When Al6B19O30N5 (Cm) is calculated with DFT (r2SCAN), the formation energy is -2.55 eV/atom. We ran the Bethe-Salpeter equation (on r²SCAN's bands) on beta-selenium dioxide and found that its binding energy of the lowest singlet exciton by the Bethe-Salpeter equation is 1.246 eV, its height of the first bright exciton above the lowest singlet is 0.000 meV, its separation of the lowest singlet from the first that isn't dark is 0.000 meV, its total oscillator strength of the first bright exciton is 3.61 per nm³, its best-polarised oscillator strength of the first bright exciton is 10.8 per nm³ and its height of the lowest singlet exciton above the lowest triplet is 481.7 meV. We ran r²SCAN+rVV10 on AgAsS2 (Cc) and found that its formation energy is -0.16 eV/atom. We ran DFT (r2SCAN) on BiMg2O2(PO4) (Pnma) and found that its net magnetic moment is 0.00 μB/atom. When WVCsO6 (P1) is calculated with DFT (r2SCAN), the density is 5.83 g/cm³, the energy above competing phases is 2 meV/atom and the cohesive energy is 5.84 eV/atom. We ran DFT (r2SCAN) on Ba2CaTaO6H (Cm) and found that its density is 6.29 g/cm³, its energy above competing phases is 39 meV/atom and its cohesive energy is 6.02 eV/atom. We ran r²SCAN+rVV10 on AuNa2Sb (Cmcm) and found that its volume is 25.1 Å³/atom. Measurements on AuNa2Sb (Cmcm) find a volume of 25.62 Å³/atom (diffraction). We ran PBEsol, Reuss's bound at 300 K on Pd2BaP4 (I4/mmm) and found that its Reuss bulk modulus at 300 K by PBEsol is 97.9 GPa. When ZnHgGeS4 (I-4) is calculated with hybrid DFT (HSE06), the calculated least direct gap is 2.79 eV. We ran DFT (r2SCAN) on Ca2Na2NCl3 (P-3m1) and found that its formation energy is -1.94 eV/atom. We ran DFT (r2SCAN) on dinickel germanide (Pnma) and found that its density is 9.10 g/cm³, its energy above competing phases is 3 meV/atom, its cohesive energy is 4.65 eV/atom and its states at Fermi level is 0.51 per eV per atom. When 1T-Lu2CCl2 is calculated with GW (G₀W₀@r²SCAN), the calculated band gap is 1.90 eV. We ran r²SCAN+rVV10 on Sn2Rb2S5 (Cmcm) and found that its formation energy is -0.89 eV/atom. When monoclinic Li2ZrO3 (C2/c) is calculated with hybrid DFT (HSE06), the calculated band gap is 5.50 eV. As measured, it has a smallest direct gap of 5.5 eV (powder, UV-vis diffuse reflectance). When L12 Rh3Ti is calculated with DFT (r2SCAN), the volume is 13.9 Å³/atom. Experimentally, it has a volume of 13.96 Å³/atom (diffraction). When tetragonal barium titanate is calculated with hybrid DFT (HSE06), the net magnetic moment is 0.00 μB/atom. We ran DFT (r2SCAN) on AuBaH (R-3m) and found that its density is 7.21 g/cm³, its cohesive energy is 3.24 eV/atom and its states at Fermi level is 0.057 per eV per atom. When Ag3TeCl (R3) is calculated with r²SCAN+rVV10, the density is 6.83 g/cm³, the energy above competing phases is 41 meV/atom and the cohesive energy is 2.95 eV/atom. When CdBa2As2 (Ibam) is calculated with hybrid DFT (HSE06), the calculated band gap is 1.25 eV. We ran vdW-DF-cx on BaNa2TeCl2 (P-3m1) and found that its volume is 31.7 Å³/atom. When TaNbTe4 (P2/m) is calculated with a sum over the Fermi surface (r²SCAN on LDA's structure, without spin-orbit coupling), the resistivity times mean free path, along the worst axis is 27.4 10⁻¹⁶ Ω m² and the spin polarisation of the current, negative for the minority spin is 0.0 %. When Sc3Sb2S (P-3m1) is calculated with DFT (r2SCAN), the phonon-limited resistivity at 300 K is 40.0 μΩ cm. We ran DFT (r2SCAN) on Cu2SrLi2As2 (R-3m) and found that its density is 5.04 g/cm³, its cohesive energy is 3.40 eV/atom and its states at Fermi level is 0.108 per eV per atom. When MnBiSe2I (C2/m) is calculated with r²SCAN+rVV10, the density is 6.66 g/cm³, the energy above competing phases is 4 meV/atom and the cohesive energy is 3.24 eV/atom. When BaNa4As2 (R-3m) is calculated with r²SCAN+rVV10, the volume is 26.6 Å³/atom. When PdP4S6 (F-43m) is calculated with r²SCAN+rVV10, the formation energy is -0.26 eV/atom. We ran DFT (r2SCAN) on protactinium pentachloride (C2/m) (ISPIN = 1) and found that its calculated least direct gap is 2.79 eV. We ran r²SCAN+rVV10 on Bi2Ca (Cmcm) and found that its density is 8.30 g/cm³, its energy above competing phases is -15 meV/atom, its cohesive energy is 3.08 eV/atom and its states at Fermi level is 0.29 per eV per atom. When Cu2SrO4 (Ibam) is calculated with DFT (r2SCAN), the net magnetic moment is 0.00 μB/atom. We ran r²SCAN+rVV10 on NaPb2Sn (P4/mmm) and found that its volume is 27.7 Å³/atom. We ran r²SCAN+D4 on silicon diiodide (R-3m) and found that its formation energy is -0.03 eV/atom. We ran hybrid DFT (HSE06) on Sn2AcKO6 (R32) and found that its calculated band gap is 3.11 eV.